Simulation summary

compound & space group & system & expt. & functional & remark & result \\
\hline
Sr2ScNbO6 & Fm-3m & - & - & RS-DDH & - & theoretical minimum direct band gap 4.858 eV \\
GeSiO4 & I41md & -2% uniaxial strain along [110] & - & hybrid DFT (HSE06) & - & theoretical minimum direct band gap 5.389 eV \\
GaAl$_3$PAs$_3$ & P3m1, trigonal & - & - & B3PW91 & - & theoretical minimum direct band gap 2.508 eV \\
K$_3$BiTe$_4$ & I-43m, cubic & on the lattice of K3SbTe4 & - & r²SCAN0 & - & theoretical minimum direct band gap 1.014 eV \\
ilmenite zinc metastannate & - & - & band gap = 3.7 eV (powder, optical absorption) & HSEsol & - & theoretical minimum direct band gap 3.301 eV \\
Bi$_2$Te$_5$ & Fdd2, orthorhombic & - & - & hybrid DFT (HSE06) & - & theoretical minimum direct band gap 0.979 eV \\
ordered In$_{0.5}$Ga$_{0.5}$N & R-3m, rhombohedral & at 3 GPa & In0.5Ga0.5N (alloy, wurtzite, P63mc): band gap = 1.75 eV (film, 295 K, optical absorption) & HSE12s & - & theoretical minimum direct band gap 2.123 eV \\
Sc2Hf2O7 & C2/m & - & - & DFT-PBEsol & - & theoretical minimum direct band gap 4.563 eV \\
Be$_2$Zn$_2$TeSe$_3$ & Pm, monoclinic & +1% biaxial strain in the (100) plane & - & hybrid DFT (HSE06) & - & theoretical minimum direct band gap 2.312 eV; strain energy 1.790 meV atom⁻¹; average in-plane normal stress (+ tensile, − compressive) 1.397 GPa \\
RuPSe & P21/c & - & - & N12-SX & - & theoretical minimum direct band gap 1.596 eV \\
Hf3Ge3N8 & R-3m & +3% biaxial strain in the (11-20) plane & - & DFT (r2SCAN) & - & theoretical minimum direct band gap 1.820 eV \\
SrPbTe2 & R-3m & on the lattice of SrCaTe2 & - & DFT-PBEsol & - & theoretical minimum direct band gap 1.449 eV \\
In3As2Sb & Imm2 & - & - & HISS & - & theoretical minimum direct band gap 0.469 eV \\
Mg$_7$Se$_2$Te$_5$ & R3m, rhombohedral & - & - & DFT-PBEsol & - & theoretical minimum direct band gap 1.785 eV \\
lithium sodium sulfate & I-4, tetragonal & - & - & DFT-PBEsol & - & theoretical minimum direct band gap 5.734 eV \\
Lu$_5$ScWO$_{12}$ & P1, triclinic & on the lattice of YLu5WO12 & - & HSE12+SOC & - & theoretical minimum direct band gap 4.937 eV \\
rock-salt cadmium sulfide & - & +1% uniaxial strain along [110], other dimensions held & unstrained CdS (greenockite, P63mc): band gap = 2.4 eV & mBJ & - & theoretical minimum direct band gap 2.966 eV \\
ScInSb$_2$Se$_6$ & R3m, rhombohedral & - & - & DFT (LDA) & doubtful: the gap is so narrow that the bands may be crossed or inverted & theoretical minimum direct band gap 0.337 eV \\
NaAsSe$_2$ & R-3m, rhombohedral & - & NaAsSe2 (gamma, monoclinic Pc): band gap = 1.87 eV (powder, 300 K, diffuse reflectance) & hybrid DFT (HSE06) & - & theoretical minimum direct band gap 1.859 eV \\
CuBTeSe & Cc, monoclinic & - & - & PBE0 & - & theoretical minimum direct band gap 2.603 eV \\
cadmium diarsenide & I4$_1$22, tetragonal & - & - & GW (G0W0@r²SCAN) & - & theoretical minimum direct band gap 1.413 eV \\
CsPbSe$_3$ & P-1, triclinic & - & - & DFT-PBEsol & - & theoretical minimum direct band gap 0.596 eV \\
P$_4$O$_2$S$_2$TeSe & Cm, monoclinic & - & - & HSE06+D3(BJ) & - & theoretical minimum direct band gap 1.388 eV; direction-averaged hole mass m$_h$ (harmonic mean) 0.360 m_0 \\
ScRhS & F-43m & - & - & hybrid DFT (HSE06) & - & theoretical minimum direct band gap 0.351 eV; direction-averaged hole mass m$_h$ (harmonic mean) 0.188 m_0 \\